When tetragonal Gd2O2Te (I4/mmm) is calculated with SevenNet-l3i5 (machine-learned potential), the atomic volume is 20 Å^3/atom. Experimentally, it has a volume of 19.67 Å³/atom (diffraction).

When a sheet of TaSe2 is calculated with LDA, the work function is 4.9 eV.

We ran PBE on beta-Y2Si2O7 (C2/m) (-3% biaxial strain in the (100) plane, other dimensions held) and found that its theoretical direct band gap is 5.018 eV.

We ran PBE on CuAu-I-type Ga2AsSb and found that its atomic volume is 27 Å^3/atom.

We ran PW91 on Zr3VC4 (Pm-3m) and found that its formation enthalpy is -0.7 eV per atom.

We ran PBEsol on Ga4NPAs2 (I-4) and found that its hole effective mass (harmonic mean over directions) is 0.159 m_0.

We ran PBE on a sheet of ZrSnS4 (+2% uniaxial strain in its plane, at right angles to a shortest lattice vector) and found that its strain energy is 2.480 meV/atom and its 2D uniaxial stress σ (positive in tension) is 1.031 N/m.

When o-ZrRuP (+1% uniaxial strain along [001]) is calculated with SCAN, the mean density of states in a window of roughly ±0.4 eV centred on E_F is 0.516 states/eV per atom.

When rhombohedral TiCrC2 (R-3m) (+1.5% biaxial strain in the (11-20) plane) is calculated with AM05, the mean density of states in a window of roughly ±0.2 eV centred on E_F is 0.465 states/eV per atom and the average electron speed at the Fermi level is 2.906 10⁵ m/s.

When trigonal ZrMoN2 (P-3m1) is calculated with LAK (remark: doubtful: it includes the strain energy of another functional's geometry), the formation enthalpy is -0.8 eV per atom.

When rhombohedral InGa4P5 (R3m) is calculated with PET-OMat-S (machine-learned potential), the C44 is 38.98 GPa, the Poisson's ratio ν_H in the Hill approximation is 0.246, the Vickers hardness H_V from an empirical formula is 6.591 GPa, the longitudinal acoustic velocity (polycrystalline average) is 5.585 km s⁻¹, the speed of sound (shear waves, polycrystal) is 3.243 km s⁻¹ and the Debye temperature derived from elastic moduli is 382.6 K.

When LiNbO3-type MgSiO3 is calculated with RPBE, the atomic volume is 9 Å^3/atom. In experiments on MgSiO3 (Pbca), the volume is 10.43 Å³/atom (diffraction).

When trigonal Mg3SeTe2 (P3m1) is calculated with RPBE, the theoretical electronic band gap is 2.1 eV.

We ran MACE-MPA-0 (machine-learned potential) on rhombohedral InScGaAlO6 (R3) and found that its lowest ω_opt(Γ) (< 0 if imaginary) is 146.3 cm-1.

When orthorhombic Li2Pt5Zn5 (Cmm2) (-1% biaxial strain in the (001) plane) is calculated with PBEsol, the a is 5.286 Å, the b is 8.413 Å, the unit-cell parameter c is 8.752 Å, the ρ is 11.23 g/cm3, the average nearest-neighbor distance is 2.540 Å and the shortest Pt–X distance (X in the first shell) is 2.489 Å.

When a sheet of SnSSe (+6% biaxial strain in its plane) is calculated with PBE+SOC, the electron band mass is 0.42 m_0.